{"formula": "InScAsCl", "sg": "R3m", "xc": "rev-vdW-DF2", "remark": "without LO-TO splitting", "highest-frequency Γ mode without LO–TO splitting [cm⁻¹]": 362}
{"formula": "delafossite AgAlO2", "sg": "R-3m", "case": "-3.6% uniaxial strain along [0001]", "xc": "DFT (PBEsol)", "lowest zone-center optical phonon frequency (negative if imaginary) [cm⁻¹]": 95.20}
{"formula": "ordered HgS0.5Se0.5", "sg": "#156", "xc": "PET-OMat-S (machine-learned potential)", "lowest zone-center optical phonon frequency (negative if imaginary) [cm⁻¹]": 23.67}
{"formula": "hexagonal delafossite copper scandium oxide", "xc": "DFT (PBEsol)", "lowest zone-center optical phonon frequency (negative if imaginary) [cm⁻¹]": 51.31, "relative permittivity εr (electronic contribution, averaged over directions)": 6.048, "directionally averaged long-wavelength refractive index": 2.459, "ne − no": -0.163}
{"formula": "WC-type NbN", "sg": "P-6m2", "case": "+1.5% biaxial strain in the (11-20) plane", "xc": "SevenNet-l3i5 (machine-learned potential)", "lowest zone-center optical phonon frequency (negative if imaginary) [cm⁻¹]": 421.5}
{"formula": "cubic BZO", "sg": "#221", "experiment": "highest zone-centre phonon = 516 cm⁻¹ (cubic perovskite, single crystal, infrared reflectivity with Kramers-Kronig analysis)", "xc": "DFT (PBE)", "remark": "without LO-TO splitting", "highest-frequency Γ mode without LO–TO splitting [cm⁻¹]": 470}
{"formula": "ordered In0.5Al0.5P", "sg": "#115", "case": "under uniaxial strain of +1% in the [001] direction, other dimensions fixed", "experiment": "In0.5Al0.5P (alloy, F-43m): smallest direct gap = 2.61 eV (film, 6e+17 carriers per cm³, p-type cladding layer in laser structure, photoreflectance)", "xc": "DFT (PBEsol)", "computed electronic band gap [eV]": 1.49}
{"formula": "LiBi", "sg": "#123", "xc": "DFT (r2SCAN)", "volume per atom [Å^3/atom]": 23.9}
{"formula": "ScCa2TaO6", "sg": "#25", "xc": "DFT (PBEsol)", "remark": "doubtful", "mh* (harmonic average over directions) [m0]": 1.516}
{"formula": "CsRbTeI6", "sg": "F-43m", "case": "+4.5% uniaxial strain along [001]", "xc": "DFT (PBE)", "conduction-band effective mass [m0]": 0.33}
{"formula": "wurtzite lithium chloride", "case": "ε_biax = -2.4% in the (0001) plane", "experiment": "unstrained LiCl (Fm-3m): volume = 17.00 Å³/atom (diffraction)", "xc": "MACE-MPA-0 (machine-learned potential)", "volume per atom [Å^3/atom]": 20.9}
{"formula": "ordered In0.25Ga0.75As0.5Sb0.5", "sg": "#38", "xc": "PET-OMat-S (machine-learned potential)", "E_form [eV atom⁻¹]": -0.18}
{"formula": "ordered CuCl0.5I0.5", "sg": "#99", "xc": "DFT (LDA)", "remark": "doubtful", "relative permittivity εr (electronic contribution, averaged over directions)": 6.212, "directionally averaged long-wavelength refractive index": 2.492}
{"formula": "YHF", "sg": "#216", "case": "pressure: 12 GPa", "xc": "DFT (LDA)", "computed electronic band gap [eV]": 0.00}
{"formula": "Fe3Co2Pt", "sg": "#164", "xc": "vdW-DF2", "DOS within ~0.2 eV of EF [states/eV per atom]": 1.089, "spin polarization around the Fermi energy [%]": -75.68, "highest spin moment of any atom [μB]": 2.870}
{"formula": "LaYAl2O6", "sg": "#155", "case": "uniaxial [11-20] strain of +3.6%", "xc": "DFT (PBEsol)", "stress along the uniaxial loading direction (positive for tension) [GPa]": 9.999}